We ran r2SCAN meta-GGA on trigonal ordered Mg0.5Zn0.5O [P3m1] (ordering with P3m1 symmetry, 50% of pairs unlike) (remark: doubtful: it includes the strain energy of another functional's geometry) and found that its configurational energy relative to the ordered P3m1 structure containing 38% unlike pairs is -1.726 meV per atom.
We ran DFT (PBEsol) on trigonal ordered Zr0.5Ti0.5Mo2N3 [P-3m1] (+1.5% isotropic strain within the (0001) plane) and found that its volume is 10.3 Å³ per atom.
We ran DFT (PBE) on cubic Ru2FeSrO6 [Fm-3m] (remark: doubtful) and found that its ΔH_f is -0.81 eV/atom.
We ran r2SCAN+rVV10 on 1T-cobalt ditelluride and found that its DOS near E_F (about ±0.2 eV) is 0.449 states/eV per atom and its average band velocity magnitude at E_F is 6.246 10⁵ m/s.
We ran DFT (PBEsol) on an atomically thin sheet of indium monosulfide (+1.5% equibiaxial in-plane strain) and found that its ΔE vs. the undeformed cell is 3.382 meV per atom and its average in-plane stress (tensile positive) is 1.149 N/m.
We ran rev-vdW-DF2 on ottemannite tin sesquisulfide (under +1.5% shear between [010] and [001]) (remark: doubtful) and found that its conduction-band effective mass is 0.88 m_e.
We ran r2SCAN meta-GGA on orthorhombic ordered Mo0.25W0.75Te2 [Imm2] (uniaxial strain ε = -1.5% along [001]) and found that its orientationally averaged effective hole mass (harmonic average) is 0.536 m_e.
When trigonal ordered Cd0.25Hg0.25Zn0.5Se [P3m1] (-1% isotropic strain within the (11-20) plane) is calculated with DFT (PBE), the lattice parameter a is 4.197 Å, the c lattice constant is 13.80 Å, the density ρ is 5.930 g/cc, the mean nearest-neighbour distance is 2.531 Å, the distance from mercury to the closest atom in its first coordination shell is 2.660 Å and the maximum distance from Hg to its first-shell neighbors is 2.666 Å.
When trigonal ZrWS3Se [P3m1] is calculated with DFT-LDA, the ΔH_f is -1.10 eV/atom.
We ran DFT (PBEsol) on an atomically thin sheet of SnSSe (+1.2% equibiaxial in-plane strain) (remark: without LO-TO splitting) and found that its highest optical phonon frequency at Γ is 318 cm^-1.
We ran PBE+U on CSiO4 [C2] and found that its theoretical E_g^dir is 6.045 eV.
When tetragonal In2Ag9Au [P4/mmm] (-1.2% isotropic strain within the (100) plane) is calculated with DFT-LDA (remark: doubtful), the DOS near E_F (about ±0.4 eV) is 0.256 states/eV per atom.
We ran DFT (PBE) on orthorhombic ordered Ba0.5Sr0.5Zr0.5Ti0.5O3 [Pmmm] and found that its volume is 13.7 Å³ per atom.
When trigonal Nb2TaP3 [P-3m1] is calculated with SevenNet-0 (machine-learned potential), the Hill shear modulus is 19.77 GPa, the VRH-averaged elastic modulus E is 56.89 GPa, the elastic constant C11 is 189.4 GPa, the elastic constant C12 is 124.8 GPa, the elastic constant C13 is 169.5 GPa and the elastic constant C33 is 193.2 GPa.
We ran SCAN on CdZnTe2 [P3m1] and found that its conduction-band effective mass is 0.09 m_e.
In the lab, SrTiO3 (Pm-3m) shows a volume of 11.85 Å³/atom (diffraction). When hexagonal strontium titanate [P63/mmc] is calculated with DFT (PBE), the volume is 12.6 Å³ per atom.
We ran PET-MAD-S 1.6 (machine-learned potential) on monoclinic NbTa2TiC4 [C2/m] and found that its volume is 10.9 Å³ per atom.
Experiment gives FeNi3 (Pm-3m) a volume of 11.14 Å³/atom (diffraction). When L12 FeNi3 is calculated with r2SCAN meta-GGA, the volume is 10.9 Å³ per atom.
We ran vdW-DF-cx on orthorhombic In5N2P3 [Imm2] (uniaxial strain ε = -2.25% along [100]) and found that its ΔE vs. the undeformed cell is 3.346 meV per atom and its axial stress under uniaxial loading (tensile positive) is -2.235 GPa.
We ran DFT (PBE) on Tl3VSe4 [I-43m] and found that its minimum optical phonon frequency ω_min at the Γ point (imaginary modes negative) is 29.86 cm^-1, its mean electronic dielectric constant ε_∞ is 8.662, its directionally averaged long-wavelength refractive index is 2.943 and its birefringence Δn (n_e − n_o) is 0.000.
We ran r2SCAN meta-GGA on Li2Au [I4/mcm] and found that its volume is 17.8 Å³ per atom.
We ran MACE-MPA-0 (machine-learned potential) on tetragonal VFeLa2O6 [P4/mmm] (remark: without LO-TO splitting) and found that its highest optical phonon frequency at Γ is 590 cm^-1.
We ran DFT (PBEsol) on rhombohedral Zn3Be2S3Se2 [R3m] (-0.75% isotropic strain within the (0001) plane) and found that its volume is 18.2 Å³ per atom.
When monoclinic CuBaB2O5 [C2] (+1.5% isotropic strain within the (001) plane) is calculated with DFT (PBE), the maximum spin magnetic moment on a single atom is 0.592 μ_B, the ΔE vs. the undeformed cell is 1.935 meV per atom and the average in-plane stress (tensile positive) is 1.688 GPa.
We ran DFT (PBEsol) on RuIr [C2/m] and found that its density ρ is 17.78 g/cc, its mean nearest-neighbour distance is 2.668 Å, its lattice parameter a is 8.908 Å, its unit cell dimension b is 2.682 Å, its c lattice constant is 4.656 Å and its angle β between the conventional lattice vectors a and c is 99.96 degrees.
When orthorhombic Sr2OCl2 [Cmmm] (at 6 GPa) is calculated with DFT (PBE), the volume is 21.8 Å³ per atom.
When trigonal AlGaInAs3 [P3m1] is calculated with DFT (PBE), the Hill shear modulus is 32.69 GPa, the VRH-averaged elastic modulus E is 82.26 GPa, the elastic constant C11 is 104.5 GPa, the elastic constant C12 is 35.80 GPa, the elastic constant C13 is 28.51 GPa and the elastic constant C33 is 115.7 GPa.
When InN (P63mc) is measured, the volume is 15.39 Å³/atom (diffraction). We ran DFT (PBEsol) on wurtzite InN [P63mc] and found that its volume is 15.5 Å³ per atom.
When Ga3PAs2 [I-4m2] is calculated with HSEsol, the theoretical electronic band gap is 1.38 eV.
We ran DFT (PBE) on hexagonal Ru6LiP4 [P-6m2] and found that its density ρ is 8.160 g/cc, its mean nearest-neighbour distance is 2.409 Å, its lattice parameter a is 7.064 Å, its c lattice constant is 3.471 Å and its avg. 1NN shell distance (Ru site) is 2.563 Å.
We ran r2SCAN meta-GGA on tetragonal Sc2YP3 [P4/mmm] (remark: doubtful) and found that its ΔH_f is -1.72 eV/atom.
We ran PET-OMAD-S (machine-learned potential) on monoclinic ordered Sn0.25Ge0.375Si0.375 [Pm] ((001) biaxial strain, ε_∥ = +2.4%, ε_⊥ = 0) and found that its ΔE vs. the undeformed cell is 12.38 meV per atom and its average in-plane stress (tensile positive) is 3.202 GPa.